Calculated properties

formula  symmetry  system  functional  result  experimental value
CaGe$_2$Zn$_2$  #12  same cell size and shape as SrZn$_2$Ge$_2$  HSE12s  computed energy gap 0.00 eV  -
AgInTe$_2$  #115  -  DFT-PBEsol  bulk modulus B$_0$ 45 GPa  AgInTe2 (I-42d): bulk modulus 34.01 GPa (powder)
NbNiSn  #194  -  hybrid DFT (HSE06)  density of electronic states g(E) within roughly 0.2 eV on either side of the Fermi level 0.381 states/eV per atom  -
SiSe2  P6322  -  DFT-PBEsol  frequency of the lowest Γ-point optical mode (negative values denote imaginary frequencies) -136.0 cm⁻¹  -
CaMgPO4F  C2/c  +3.38% shear strain between [100] and [010]  hybrid DFT (HSE06)  computed energy gap 7.71 eV  -
HfIn$_4$Ta  #123  +1% (001) biaxial strain  r2SCAN-L  density of electronic states g(E) within roughly 0.2 eV on either side of the Fermi level 0.511 states/eV per atom; ΔE vs. the undeformed cell 2.725 meV per atom; average of the two in-plane principal stresses (tension taken as positive) 1.601 GPa  -
ordered In$_{0.6}$Ga$_{0.4}$P$_{0.6}$Sb$_{0.4}$  #160  uniaxial strain ε = +3% along [1-100]  hybrid DFT (HSE06)  ΔE vs. the undeformed cell 5.051 meV per atom; stress along the uniaxial loading direction (positive for tension) 2.115 GPa  -
FrKCl2  R-3m  -  DFT (r2SCAN)  effective mass of electrons 0.41 m₀  -
LN-type O$_3$SnZn  -  uniaxial strain ε = +4.5% along [1-100]  DFT (LDA)  cell volume per atom 11.2 A^3/atom  -
La$_2$O$_7$Zr$_2$  #227  -  MACE-MPA-0 (machine-learned potential)  formation energy from the elements -3.64 eV/atom  formation enthalpy -4102 kJ/mol (powder, 298 K, high-temperature oxide melt drop solution calorimetry)
ordered In$_{0.75}$Ga$_{0.25}$As  #38  -  DFT (r2SCAN)  highest Gamma-point phonon wavenumber of the calculated cell 246.8 cm⁻¹; formation energy referenced to the P42/mnm phases of InAs and GaAs 18.15 meV per atom  -
LiTaPtCd  F-43m  -  DFT-PBEsol  formation energy from the elements -0.30 eV/atom  -